First-principles data

Crystal	Space group	Case	measured	Functional	Remark	Result
(11-20) trigonal Si₂CGe surface	P3m1, trigonal	d_slab = 8.6 Å	-	r²SCAN	-	E_surf 0.3 J m-2
(100) rutile GeO₂ surface	-	d_slab = 11.2 Å	-	revPBE	-	conduction band minimum below the vacuum level 6.3 eV
ordered GaTe₀.₂₅Se₀.₂₅S₀.₅	-	neutral tellurium on the selenium site (Te_{Se}) in a sheet, 32 atoms/cell	-	HSE06	doubtful	conduction band minimum below the vacuum level 3.7 eV
InBi₂SbTe₆	-	titanium replacing bismuth (Ti_{Bi}) (site 2 of 2) in a sheet, 1 in every 4 substituted	-	PBEsol	-	computed energy gap between occupied and unoccupied states 0.000 eV
triclinic MnNaO₂	P-1, triclinic	neutral sodium vacancy (V_{Na}), 24-atom cell, μ_i = μ_i(pure element)	-	PBE	doubtful: it includes the strain energy of another functional's geometry	defect formation enthalpy ΔH_f 1.6 eV
trigonal CSi₅	P3m1, trigonal	neutral silicon vacancy (V_{Si}) (site 2 of 5), silicon-rich, 24 atoms/cell	-	LDA	doubtful: it includes the strain energy of another functional's geometry	defect formation enthalpy ΔH_f 2.1 eV
rhombohedral BiNaS₂	R-3m, rhombohedral	-	BiNaS2 (alloy, Fm-3m): band gap 1.4 eV (nanostructure, optical absorption)	LDA	-	computed VBM–CBM gap 1.3 eV
rhombohedral ordered In₀.₈Ga₀.₂Sb	R3m, rhombohedral	-	-	LAK	doubtful	electronic density of states near the Fermi level (within about 0.4 eV) 0.028 states/eV per atom
orthorhombic Sb2Se3	Pnma	-	band gap 1.2 eV (300 K)	HSE06@PBE	-	computed VBM–CBM gap 1.2 eV
ilmenite-type ZnTiO3	R-3	neutral O vacancy, 40-atom cell, from the pure elements	-	PBEsol	-	defect formation enthalpy ΔH_f 5.0 eV
orthorhombic SnPdAg₂	Pmn2₁, orthorhombic	-	-	PET-MAD-S 1.6 (machine-learned potential)	-	ΔH_f -0.1 eV per atom
NiAsSe	P213	N substituting for Se, 1 in 8	-	PBE	-	electronic density of states near the Fermi level (within about 0.4 eV) 0.499 states/eV per atom
Zn4SSeTe2	Amm2	-	-	PBE	-	bulk elastic modulus 51 GPa
(110) zinc-blende GaSb surface	F-43m, cubic	d_slab = 12.8 Å	-	PET-OMat-S+D3(BJ) (machine-learned potential)	-	E_surf 0.7 J m-2
(010) monoclinic ordered Pt₂Ge₀.₅Si₀.₅ surface	C2/m, monoclinic	d_slab = 4.0 Å	-	PBEsol	doubtful: it includes the strain energy of another functional's geometry	E_surf 1.8 J m-2
beta-InSe	-	nanosheet, 2-layer	-	HSE06+D3(BJ)-ATM	-	ionization energy 6.1 eV
(100) orthorhombic SnAg₃ surface	-	d_slab = 11.9 Å	-	PBE	-	work function φ 4.4 eV
(010) orthorhombic CoFe₂ surface	Fmmm, orthorhombic	d_slab = 4.0 Å	-	PBEsol	-	magnetization M 2.4 μ_B/atom
monoclinic GeBiSbTe₄	P2/m, monoclinic	-	-	rev-vdW-DF2	-	volume per atom 32 Å³/atom
(100) tetragonal BiIn surface	P4/nmm, tetragonal	d_slab = 12.2 Å	-	PBEsol	-	E_surf 0.5 J m-2
In2AlGaAsSb3	Amm2	Si substituting for Ga, 1 in 4	-	PBE	doubtful: it includes the strain energy of another functional's geometry	energy of substitution 1.2 eV
rutile (TiO₂)	-	(001) surface, d_slab = 4.4 Å	TiO2 (rutile, P42/mnm): electron affinity 4 eV	revPBE	-	conduction band minimum below the vacuum level 3.8 eV
trigonal Sn₃SiGe₅C₉	P31m, trigonal	-	-	PBEsol	-	ΔH_f 0.5 eV per atom
monoclinic ordered Ge₀.₁₈₇₅Si₀.₈₁₂₅	Cm, monoclinic	phosphorus replacing silicon (P_{Si}) (site 6 of 13), 1 in every 26 substituted	-	PBE	-	energy of substitution 0.2 eV
monoclinic Al₄Ga₂As₃Sb₃	Pm, monoclinic	-	-	PBEsol	-	bulk elastic modulus 60 GPa
orthorhombic AlB₃P₂Sb₂	Cmm2, orthorhombic	silicon replacing phosphorus (Si_{P}), 1 in every 8 substituted	-	r²SCAN	-	electronic density of states near the Fermi level (within about 0.4 eV) 0.114 states/eV per atom
trigonal Ag₃Ca₃AsP₂	P3, trigonal	neutral phosphorus vacancy (V_{P}) (next to 6 Ag and 3 Ca), 27 atoms/cell	-	PBEsol	-	average outward displacement of the defect's nearest neighbors -0.056 angstrom; largest displacement of a host atom 0.113 angstrom
InN	-	(110) slab, ca. 11 Å thick	-	PBE	-	conduction band minimum below the vacuum level 4.8 eV
(100) orthorhombic CsCNS surface	Pnma, orthorhombic	d_slab = 4.1 Å	-	PBE	-	E_surf 0.1 J m-2
geikielite (MgTiO3)	R-3	-	formation enthalpy -3.26 eV/atom (298 K, Kubaschewski's thermochemical tables)	PBEsol	-	ΔH_f -3.0 eV per atom
CsKTl2O2	P-1	-	-	PBEsol+D3(BJ)	doubtful: it includes the strain energy of another functional's geometry	energy of mixing ΔE_mix (reference states: KTlO and CsTlO, both in space group C2/m) 16.51 meV per atom
tetragonal CuCo₂	I4/mmm, tetragonal	-	-	SevenNet-l3i5 (machine-learned potential)	-	lowest q = 0 optical phonon frequency ν_opt (minus sign if imaginary) 140.1 cm-1